{"compound": "YIrAgAl5", "space_group": "C2/m", "system": "-2% uniaxial strain along [010]", "method": "GGA-PBEsol", "average volume per atom [Å³ per atom]": 17.8}
{"compound": "manganese silicon telluride (Mn3Si2Te6)", "space_group": "P-31c, trigonal", "system": "at 3 GPa", "method": "MACE-MPA-0 (machine-learned potential)", "remark": "not the ground state; doubtful: it relaxed to a cell whose proportions differ from the given one's by over 8%", "average volume per atom [Å³ per atom]": 25.9}
{"compound": "α-molybdenum trioxide", "method": "r²SCAN+rVV10", "average volume per atom [Å³ per atom]": 12.3, "expt.": "volume = 12.69 Å³/atom (diffraction)"}
{"compound": "cubic niobium carbide", "system": "biaxially strained by +0.8% in the (110) plane", "method": "MEAM (force field)", "average volume per atom [Å³ per atom]": 12.0, "expt.": "unstrained NbC (Fm-3m): volume = 11.16 Å³/atom (diffraction)"}
{"compound": "brannerite-type ZnV2O6", "space_group": "C2/m", "method": "LDA", "average volume per atom [Å³ per atom]": 10.4, "expt.": "ZnV2O6 (C2): volume = 11.07 Å³/atom (diffraction)"}
{"compound": "Rh7Au2", "space_group": "P-31m, trigonal", "method": "r²SCAN", "average volume per atom [Å³ per atom]": 14.8}
{"compound": "Na3LiS4", "space_group": "Amm2, orthorhombic", "method": "SevenNet-0 (machine-learned potential)", "remark": "doubtful: it relaxed to a cell whose proportions differ from the given one's by over 8%", "average volume per atom [Å³ per atom]": 23.8}
{"compound": "Au2SiSe2S", "space_group": "Cmc21", "method": "MACE-MPA-0 (machine-learned potential)", "remark": "doubtful: it relaxed to a cell whose proportions differ from the given one's by over 8%", "average volume per atom [Å³ per atom]": 30.1}
{"compound": "Nb8V", "space_group": "I4/mmm, tetragonal", "method": "PET-OMat-S (machine-learned potential)", "average volume per atom [Å³ per atom]": 17.8}
{"compound": "Al6Te2Se3S", "space_group": "P3m1", "system": "+2% biaxial strain in the (0001) plane", "method": "rev-vdW-DF2", "average volume per atom [Å³ per atom]": 27.2}
{"compound": "Ni7Co", "space_group": "R-3m", "method": "GGA-PBEsol", "average volume per atom [Å³ per atom]": 10.5}
{"compound": "Ir3Co4", "space_group": "Immm, orthorhombic", "system": "at 6 GPa", "method": "GGA-PBEsol", "average volume per atom [Å³ per atom]": 11.7}
{"compound": "fluorite-type lead dioxide", "method": "MACE-MPA-0 (machine-learned potential)", "average volume per atom [Å³ per atom]": 12.8, "expt.": "PbO2 (P42/mnm): volume = 13.87 Å³/atom (diffraction)"}
{"compound": "In8P7Sb", "space_group": "P-4m2, tetragonal", "method": "r²SCAN+SOC", "average volume per atom [Å³ per atom]": 26.8}
{"compound": "ScCoGa5", "space_group": "P4/mmm, tetragonal", "method": "LDA", "average volume per atom [Å³ per atom]": 15.0}
{"compound": "LaRhP", "space_group": "P6_3/mmc, hexagonal", "method": "r²SCAN", "average volume per atom [Å³ per atom]": 20.6}
{"compound": "WNb3S7Te", "space_group": "Pm, monoclinic", "system": "at 3 GPa", "method": "r²SCAN+rVV10", "average volume per atom [Å³ per atom]": 19.2}
{"compound": "AlGaN2", "space_group": "P-3m1, trigonal", "method": "MACE-MPA-0 (machine-learned potential)", "average volume per atom [Å³ per atom]": 9.0}
{"compound": "Ga4Al3SbAs6", "space_group": "R3m", "method": "r²SCAN", "average volume per atom [Å³ per atom]": 23.7}
{"compound": "AgPS", "space_group": "Pnma, orthorhombic", "method": "r²SCAN", "average volume per atom [Å³ per atom]": 20.7}
{"compound": "Sn2Sb2Te5", "space_group": "P-3m1", "method": "vdW-DF2", "average volume per atom [Å³ per atom]": 37.8}
{"compound": "FrK2AgAu2Sb2", "space_group": "C2/m, monoclinic", "method": "GGA-PBEsol", "average volume per atom [Å³ per atom]": 31.4}
{"compound": "Ge3AsO4F3", "space_group": "R3, rhombohedral", "system": "at 2 GPa", "method": "r²SCAN", "average volume per atom [Å³ per atom]": 15.2}
{"compound": "Mo6Co7", "space_group": "R-3m, rhombohedral", "method": "GGA-PBEsol", "average volume per atom [Å³ per atom]": 12.3, "expt.": "volume = 12.90 Å³/atom (diffraction)"}